Simulation summary

Calculations on Pt3S4O2 (R3, #146) with r2SCAN+rVV10 yield a volume per atom of 16.0 Å3/atom.
With hybrid DFT (HSE06), we obtain for ordered CdS0.5Se0.25Te0.25 (Amm2, #38) a volume per atom of 28.7 Å3/atom.
With PET-OMat-S (machine-learned potential), we obtain for RuTa5 (Cmmm, #65) a volume per atom of 17.4 Å3/atom.
With DFT (r2SCAN), we obtain for AgAlSnS4 (I-4) a volume per atom of 24.2 Å3/atom.
With hybrid DFT (HSE06), we obtain for BiRb2CsF6 (R3, #146) (-1% isotropic strain within the (0001) plane) a volume per atom of 24.1 Å3/atom.
With PET-OMat-S (machine-learned potential), we obtain for Mg2GaPN4 (Pmn21) (-1.6% biaxial strain in the (001) plane) a volume per atom of 11.0 Å3/atom.
Calculations on PbSnNb10 (C2/m, #12) (-2.25% [100] uniaxial strain) with DFT (LDA) yield a volume per atom of 17.8 Å3/atom.
Calculations on Cd3PbSe2Te2 (Cm, #8) with PET-OMat-S (machine-learned potential) yield a volume per atom of 27.7 Å3/atom.
Calculations on NiFeSi2 (P4/mmm, #123) with DFT-PBEsol yield a volume per atom of 10.6 Å3/atom.
Calculations on ordered Mg0.5Zn0.5O (R-3m, #166) with hybrid DFT (HSE06) yield a volume per atom of 9.5 Å3/atom.
Measurements on unstrained Sr3V2O8 (R-3m) find a volume of 14.10 Å³/atom (diffraction). Calculations on palmierite-type strontium orthovanadate (+1.5% isotropic strain within the (10-10) plane) with DFT (r2SCAN) yield a volume per atom of 14.3 Å3/atom.
With DFT (r2SCAN), we obtain for ordered Ge0.5Si0.5O2 (Cmmm, #65) (at 6 GPa) a volume per atom of 8.4 Å3/atom.
Calculations on TlRb2PO4 (I-42m, #121) with SevenNet-l3i5+D3(BJ) (machine-learned potential) yield a volume per atom of 19.6 Å3/atom.
With SevenNet-0 (machine-learned potential), we obtain for Pt3Mo (Pmmn, #59) a volume per atom of 15.6 Å3/atom.
In the lab, AgIO3 (Pca21) shows a volume of 15.94 Å³/atom (diffraction). Calculations on silver iodate (R3m, #160) with r2SCAN+D4 yield a volume per atom of 17.0 Å3/atom.
With r2SCAN+SOC, we obtain for Ag4LiI5 (R-3m) a volume per atom of 28.6 Å3/atom.
Calculations on Ga2AlPAs2 (I-4m2) (at 2 GPa) with DFT (r2SCAN) yield a volume per atom of 21.4 Å3/atom.
With DFT (r2SCAN), we obtain for Ni5Fe (P2/m, #10) a volume per atom of 10.7 Å3/atom.
Calculations on Ga5N2Sb3 (Imm2, #44) with DFT-PBEsol yield a volume per atom of 18.6 Å3/atom.
With PET-MAD-S 1.6 (machine-learned potential), we obtain for ordered Rb0.5K0.5TlCl2 (P2/m, #10) a volume per atom of 33.5 Å3/atom.
Calculations on Pb3Mg2S3Se2 (R-3m, #166) (+2% isotropic strain within the (10-10) plane) with HISS yield a volume per atom of 24.4 Å3/atom.
With DFT-PBEsol, we obtain for ordered Sr0.25Ca0.75S (P4/mmm, #123) (-0.75% [110] uniaxial strain) a volume per atom of 23.4 Å3/atom.
Calculations on ordered Al0.4In0.6P0.8Sb0.2 (R3m, #160) with SCAN+rVV10 yield a volume per atom of 24.8 Å3/atom.
With PET-MAD-S 1.6 (machine-learned potential), we obtain for RhTaZr2 (Cmmm, #65) a volume per atom of 19.0 Å3/atom.
Calculations on ordered In0.5Al0.5P0.5As0.5 (Pmm2, #25) with r2SCAN+D3(BJ) yield a volume per atom of 23.9 Å3/atom.
Calculations on ordered Rb0.5Na0.5CaAs0.5Sb0.5 (P4mm, #99) with DFT (r2SCAN) yield a volume per atom of 35.7 Å3/atom.
Calculations on AlCd2KSe4 (I-4, #82) (at 2 GPa) with DFT (r2SCAN) yield a volume per atom of 28.7 Å3/atom.
With DFT (r2SCAN), we obtain for AgAuNi2 (Fm-3m, #225) a volume per atom of 13.8 Å3/atom.
Calculations on K2RbBr3 (P-3m1, #164) with hybrid DFT (HSE06) yield a volume per atom of 38.8 Å3/atom.
With DFT (r2SCAN), we obtain for thallium(I) iodate (R3m, #160) a volume per atom of 18.6 Å3/atom.
With hybrid DFT (HSE06), we obtain for NaIn3P2Te2 (P-4m2) (-2% biaxial strain in the (001) plane) a volume per atom of 30.7 Å3/atom.
Calculations on AsOF (P-1, #2) (at 2 GPa) with rVV10 yield a volume per atom of 14.2 Å3/atom.